First-principles data

[MS2] cubic ZrTi3C4 (space group Pm-3m, no. 221): density of electronic states g(E) within roughly 0.4 eV on either side of the Fermi level = 0.142 states/eV per atom
[LDA] L12 TaRh3: density of electronic states g(E) within roughly 0.4 eV on either side of the Fermi level = 0.580 states/eV per atom, shear modulus (VRH average) = 177.8 GPa, VRH-averaged elastic modulus E = 447.3 GPa, C11 = 484.2 GPa, C12 = 220.4 GPa, C44 = 217.1 GPa
[GGA-PBEsol] cubic NbIr3 (space group Pm-3m, no. 221): density of electronic states g(E) within roughly 0.4 eV on either side of the Fermi level = 0.422 states/eV per atom, shear modulus (VRH average) = 227.8 GPa, VRH-averaged elastic modulus E = 561.3 GPa, C11 = 580.8 GPa, C12 = 233.3 GPa, C44 = 273.1 GPa
[GGA-PBE] orthorhombic RuC2 (space group Pmmn, no. 59), with the lattice vectors of RuB2: density of electronic states g(E) within roughly 0.4 eV on either side of the Fermi level = 0.413 states/eV per atom
[r²SCAN] hexagonal YLuCo6B4 (space group P6/mmm, no. 191): density of electronic states g(E) within roughly 0.4 eV on either side of the Fermi level = 0.574 states/eV per atom
[LDA+SOC] ScAu (space group Pm-3m): density of electronic states g(E) within roughly 0.4 eV on either side of the Fermi level = 0.907 states/eV per atom
[r²SCAN] rock-salt TiC: density of electronic states g(E) within roughly 0.4 eV on either side of the Fermi level = 0.139 states/eV per atom, orientationally averaged unscreened plasma frequency = 3.822 eV, ⟨ρλ⟩ (orientational average) = 23.38 10⁻¹⁶ Ω m²
[GGA-PBEsol] δ′-LiAl3: density of electronic states g(E) within roughly 0.4 eV on either side of the Fermi level = 0.323 states/eV per atom, shear modulus (VRH average) = 39.87 GPa, VRH-averaged elastic modulus E = 99.94 GPa, C11 = 132.7 GPa, C12 = 34.96 GPa, C44 = 34.77 GPa
[LDA] orthorhombic HfAlB4 (space group Pmmm, no. 47): density of electronic states g(E) within roughly 0.4 eV on either side of the Fermi level = 0.133 states/eV per atom, E_mix (ref. HfB2 and AlB2, both P6/mmm) = 83.06 meV/atom
[GGA-PBEsol] cubic TiVRu2 (space group Fm-3m, no. 225) (remark: doubtful): density of electronic states g(E) within roughly 0.4 eV on either side of the Fermi level = 0.896 states/eV per atom
[GGA-PBEsol] face-centered cubic Li: density of electronic states g(E) within roughly 0.4 eV on either side of the Fermi level = 0.476 states/eV per atom, shear modulus (VRH average) = 5.72 GPa, VRH-averaged elastic modulus E = 15.09 GPa, energy relative to bcc = -5.76 meV/atom, isotropic Poisson ratio (VRH) = 0.320; vs expt.: Li (Im-3m): shear modulus = 4 GPa (298 K, Hill average of elastic constants measured by nanoindentation); Li (bcc, Im-3m): Young's modulus = 11 GPa (298 K), Poisson's ratio = 0.362 (298 K, annealed)
[r²SCAN] tetragonal Al2Ir (space group P4/mmm, no. 123): density of electronic states g(E) within roughly 0.4 eV on either side of the Fermi level = 0.284 states/eV per atom
[RPBE] tetragonal CaCrSe4 (space group I4_1/amd, no. 141): density of electronic states g(E) within roughly 0.4 eV on either side of the Fermi level = 0.364 states/eV per atom
[PW91] D022 TaAl3 (space group I4/mmm): density of electronic states g(E) within roughly 0.4 eV on either side of the Fermi level = 0.182 states/eV per atom
[GGA-PBE] hexagonal YOs2 (space group P6_3/mmc, no. 194), with the lattice vectors of ZrOs2: density of electronic states g(E) within roughly 0.4 eV on either side of the Fermi level = 0.887 states/eV per atom
[GGA-PBE] tetragonal Ba (space group I4/mmm, no. 139): density of electronic states g(E) within roughly 0.4 eV on either side of the Fermi level = 1.487 states/eV per atom, energy relative to bcc = 0.01 meV/atom
[GGA-PBEsol] alpha-Cr (remark: doubtful): density of electronic states g(E) within roughly 0.4 eV on either side of the Fermi level = 0.737 states/eV per atom, shear modulus (VRH average) = 139.0 GPa, VRH-averaged elastic modulus E = 358.5 GPa, C11 = 542.3 GPa, C12 = 154.7 GPa, C44 = 111.0 GPa; vs expt.: shear modulus = 115 GPa (handbook value), Young's modulus = 279.1 GPa (293 K), C11 = 339.8 GPa (bcc, 298 K), C12 = 67.8 GPa (single crystal, 300 K), C44 = 100.8 GPa (single crystal, 300 K)
[GGA-PBE] Pt (space group Fm-3m): density of electronic states g(E) within roughly 0.4 eV on either side of the Fermi level = 1.570 states/eV per atom
[GGA-PBEsol] ZrTi3N4 (space group Pm-3m): density of electronic states g(E) within roughly 0.4 eV on either side of the Fermi level = 0.413 states/eV per atom, shear modulus (VRH average) = 183.5 GPa, VRH-averaged elastic modulus E = 453.5 GPa, ω_max(Γ) of the simulation cell = 646.0 1/cm, E_mix (ref. TiN and ZrN, both Fm-3m) = 71.83 meV/atom, isotropic Poisson ratio (VRH) = 0.235
[GGA-PBE] tetragonal CuPt (space group P4/mmm, no. 123) (remark: doubtful): density of electronic states g(E) within roughly 0.4 eV on either side of the Fermi level = 0.863 states/eV per atom
[GGA-PBEsol] B2 TiRu (space group Pm-3m, no. 221): density of electronic states g(E) within roughly 0.4 eV on either side of the Fermi level = 0.286 states/eV per atom, shear modulus (VRH average) = 116.1 GPa, VRH-averaged elastic modulus E = 298.9 GPa, C11 = 446.7 GPa, C12 = 128.6 GPa, C44 = 93.80 GPa
[GGA-PBEsol] TaNbC (space group P-3m1), 2 + 2 superlattice: density of electronic states g(E) within roughly 0.4 eV on either side of the Fermi level = 0.400 states/eV per atom, shear modulus (VRH average) = 115.5 GPa, VRH-averaged elastic modulus E = 300.7 GPa, C11 = 462.7 GPa, C12 = 159.2 GPa, C13 = 138.1 GPa
[TPSS] B2 TiOs: density of electronic states g(E) within roughly 0.4 eV on either side of the Fermi level = 0.213 states/eV per atom
[GGA-PBEsol] cubic LiNi3H4 (space group Pm-3m, no. 221): density of electronic states g(E) within roughly 0.4 eV on either side of the Fermi level = 0.325 states/eV per atom, shear modulus (VRH average) = 78.19 GPa, VRH-averaged elastic modulus E = 203.9 GPa, ω_max(Γ) of the simulation cell = 1221 1/cm, E_mix (ref. NiH and LiH, both Fm-3m) = -18.05 meV/atom, isotropic Poisson ratio (VRH) = 0.304
[GGA-PBE] pyrite-type AuSb2: density of electronic states g(E) within roughly 0.4 eV on either side of the Fermi level = 0.431 states/eV per atom
[GGA-PBE] tetragonal ZrTaC2 (space group P4/mmm, no. 123), 1/1 SL (remark: doubtful): density of electronic states g(E) within roughly 0.4 eV on either side of the Fermi level = 0.276 states/eV per atom
[GGA-PBE] tetragonal YTiN2 (space group P4/mmm, no. 123): density of electronic states g(E) within roughly 0.4 eV on either side of the Fermi level = 0.348 states/eV per atom
[r²SCAN] cubic Ta (space group Im-3m, no. 229): density of electronic states g(E) within roughly 0.4 eV on either side of the Fermi level = 1.236 states/eV per atom, orientationally averaged unscreened plasma frequency = 8.829 eV, ⟨ρλ⟩ (orientational average) = 4.344 10⁻¹⁶ Ω m²; vs expt.: plasma energy = 7.2 eV (295 K, Drude fit)
[GGA-PBE] cubic IrPd3 (space group Pm-3m, no. 221): density of electronic states g(E) within roughly 0.4 eV on either side of the Fermi level = 1.503 states/eV per atom, ω_max(Γ) of the simulation cell = 217.1 1/cm, ΔE_mix vs. Fm-3m Pd and Fm-3m Ir = 139.8 meV/atom
[GGA-PBEsol] cubic Mg4Ag4BiSb3 (space group P-43m, no. 215): density of electronic states g(E) within roughly 0.4 eV on either side of the Fermi level = 0.177 states/eV per atom, ω_max(Γ) of the simulation cell = 199.1 1/cm, E_mix (ref. MgAgSb and MgAgBi, both F-43m) = 2.055 meV/atom
[LDA] Nb3Au5 (space group Im-3m): density of electronic states g(E) within roughly 0.4 eV on either side of the Fermi level = 1.175 states/eV per atom
[WC] cubic Nb6SnSb (space group Pm-3, no. 200) (remark: doubtful): density of electronic states g(E) within roughly 0.4 eV on either side of the Fermi level = 0.813 states/eV per atom